DFT results

Formula & Symmetry & System & experiment & Method & Remark & Work function [eV] \\
\hline
carbon & #166 & nanosheet, 2 monolayers & C (graphene monolayer, P63/mmc): work function = 4.65 eV (monolayer, ultraviolet photoemission spectroscopy) & rev-vdW-DF2 & doubtful & 4.44 \\
beta′-CdAg & - & (110) surface plane, 11.7 Å slab & - & DFT-PBEsol & - & 4.55 \\
Ni2CaAs2 & #139 & (100) surface plane, 8.2 Å slab & - & DFT-PBE & - & 4.08 \\
NiFe & P-6m2 & (11-20) surface, 6.2 Å film & - & DFT-PBE & - & 3.87 \\
ThCr2Si2-type Rh2BaAs2 & - & (101) surface plane, 11.5 Å slab & - & DFT (LDA) & - & 4.29 \\
MoRe & R-3m & (10-10) surface, 5.6 Å film & - & DFT-PBEsol & - & 4.16 \\
MoAlB MAB phase & Cmcm & (001) surface, 4.6 Å film & - & DFT (LDA) & - & 4.58 \\
Sn2CuPt & - & (10-10) slab, approximately 11 Å thick & - & DFT (LDA) & - & 4.62 \\